Q: What does GFN1-xTB (tight binding) give for In3GaN4 (indium gallium nitride) (space group Pm) (-1% biaxial strain parallel to (010))?
A: The volume is 15.9 Å³/atom.

Task: estimate the LDA result for zinc blende CdTe (space group F-43m).
Answer: bulk modulus 45 GPa
Experiment gives it a bulk modulus of 42.1 GPa.

Q: What does HSE06 give for Ge5SiN8 (space group R-3m)?
A: The computed smallest direct gap is 3.467 eV.

Q: What does PET-MAD-S 1.6 (machine-learned potential) give for HfZrO4 (hafnium zirconium oxide) (space group Pmn2_1) (under 2 GPa pressure)?
A: The volume is 12.6 Å³/atom.

Task: estimate the MACE-MPA-0 (machine-learned potential) result for LaNi2Sn2 (space group I4/mmm) (at 8 GPa).
Answer: volume 19.7 Å³/atom

Q: What does r2SCAN give for Li2ZnTiO4 (lithium zinc titanium oxide) (space group P-6m2) (remark: doubtful: it includes the strain energy of another functional's geometry)?
A: The formation energy is -2.42 eV/atom.

Task: estimate the LDA result for bcc Co.
Answer: magnetic moment 1.74 μB/atom
When Co (Im-3m) is measured, the saturation moment per atom is 1.41 μB (bcc).

Q: What does PBE give for CSiO4 (space group Cmmm)?
A: The density is 3.488 g/cm³, the mean distance to the nearest neighbour is 1.619 Å, the lattice constant b is 6.636 Å, the lattice constant c is 2.394 Å and the mean distance from the C site to its 6 nearest neighbours is 1.766 Å.

Q: What does PET-OMAD-S (machine-learned potential) give for SnGe (tin germanide) (space group P6_3/mmc)?
A: The volume is 23.6 Å³/atom.

Q: What does PBE+U give for K2B4MnO9 (space group C2)?
A: The volume is 13.5 Å³/atom.

Task: estimate the r2SCAN result for In2Ga3AlN6 (space group P3m1).
Answer: computed smallest direct gap 0.914 eV

Task: estimate the LDA result for NbAs (space group Fm-3m) (remark: doubtful: the pseudopotential, basis or grid may have caused an error).
Answer: volume 17.6 Å³/atom
Experimentally, NbAs (I41md) has a volume of 17.39 Å³/atom (diffraction).

Task: estimate the GFN1-xTB (tight binding) result for 6H-SiC (P63mc symmetry prior to optimization).
Answer: shear modulus (Hill average) 135.7 GPa, Young's modulus (Hill average) 333.2 GPa, elastic constant C11 399.1 GPa, elastic constant C12 125.5 GPa and elastic constant C13 84.57 GPa
In experiments on it, the shear modulus is 194 GPa (6H, ceramic, representative of fully dense polycrystal), the Young's modulus is 450 GPa (6H, approximate value), the C11 is 501 GPa (6-layer polytype, single crystal, 300 K), the C12 is 95 GPa (6H, single crystal) and the C13 is 52 GPa (6H).

Task: estimate the AM05 result for CoPd2NiGe4 (space group Pm).
Answer: density of states within about 0.2 eV of the Fermi level 0.311 states/eV per atom

Task: estimate the MACE-MPA-0 (machine-learned potential) result for V3Co2NiSi3 (vanadium cobalt nickel silicide) (space group P3m1).
Answer: volume 13.7 Å³/atom

Task: estimate the r2SCAN result for HfTiC2 (hafnium titanium carbide) (space group P-6m2).
Answer: density of states within about 0.2 eV of the Fermi level 0.124 states/eV per atom

Task: estimate the r2SCAN+rVV10 result for GaSe (gallium selenide) (space group P6_3/mmc) (remark: doubtful: it includes the strain energy of another functional's geometry).
Answer: formation energy -0.38 eV/atom
When GaSe (phase not stated) is measured, the formation enthalpy is -35 kcal/mol (298 K, combustion calorimetry).

Q: What does PBE give for TlAlH4 (thallium aluminum hydride) (space group I4/mcm)?
A: The lattice constant a is 4.892 Å, the lattice constant c is 12.13 Å, the density is 5.387 g/cm³, the mean distance to the nearest neighbour is 1.913 Å and the shortest distance from Tl to another atom is 2.775 Å.

Q: What does PET-OMAD-S (machine-learned potential) give for Ga6PAs5 (space group P3m1) (remark: without LO-TO splitting)?
A: The highest zone-center phonon is 351 cm-1.

Q: What does PBEsol give for intermetallic TaNbCo6 (space group P-6m2) (+1.2% biaxial strain parallel to (0001))?
A: The volume is 11.8 Å³/atom.

Q: What does GFN1-xTB (tight binding) give for InGa3O6 (indium gallium oxide) (space group Cm) (under 4.5 GPa pressure)?
A: The volume is 11.9 Å³/atom.

Q: What does r2SCAN give for InGaSc2N4 (indium gallium scandium nitride) (space group Pm) (remark: doubtful)?
A: The hole mass (harmonic mean over directions) is 1.788 m_e.

Q: What does PBE give for Hf2Ti3B2C3 (space group Cm)?
A: The density of states within about 0.2 eV of the Fermi level is 0.307 states/eV per atom.

Q: What does LDA (VWN) give for GaAlP2 (gallium aluminum phosphide) (space group P-4m2) (lattice parameters set to InAlP2 values)?
A: The hole mass (harmonic mean over directions) is 0.190 m_e.